Calculated properties

At the r2SCAN level, NiGaAs [F-43m] (on the lattice of NiSiAs) shows a density of states N(E) averaged over approximately EF ± 0.2 eV of 0.300 states/eV per atom, a mean Fermi speed of 6.992 10⁵ m/s and a maximum local spin moment of 0.000 μB.

At the EAM (force field) level, Co2Fe [P-6m2] (+2.4% biaxial strain in the (0001) plane, other dimensions held) shows a strain energy Es of 14.00 meV per atom and a mean biaxial stress (tension positive) of 7.838 GPa.

At the PBE+D3(BJ) level, WSTe [P-3m1] (-1.5% biaxial strain in the (0001) plane) shows an a-axis lattice constant of 3.271 Å, a c lattice constant of 13.05 Å, a mass per unit volume of 9.430 g/cm3, a ⟨dNN⟩ of 2.514 Å, a shortest bond length from W to its first coordination sphere of 2.416 Å and a largest W–ligand distance in the first coordination shell of 2.710 Å.

At the PBE level, LaCuNCl [R3m] (at 6 GPa) shows a mean atomic volume of 21.6 A^3/atom.

At the LDA level, CdSnO2 [P4mm] shows a mean atomic volume of 17.5 A^3/atom.

According to GW (G0W0@LDA), hexagonal diamond Si [P63/mmc] has a calculated Eg of 1.02 eV. When Si (P63/mmc) is measured, the band gap is 1.2 eV (4-layer polytype, optical transmission).

According to CHGNet 0.3.0 (machine-learned potential), rutile magnesium fluoride [P4_2/mnm] (+1.6% biaxial strain in the (001) plane) has a mean atomic volume of 11.6 A^3/atom. Experiment gives unstrained MgF2 (P42/mnm) a volume of 10.87 Å³/atom (diffraction).

According to PBEsol, SnMg2SiN4 [C2] (at 16 GPa) has a calculated smallest direct gap of 2.730 eV.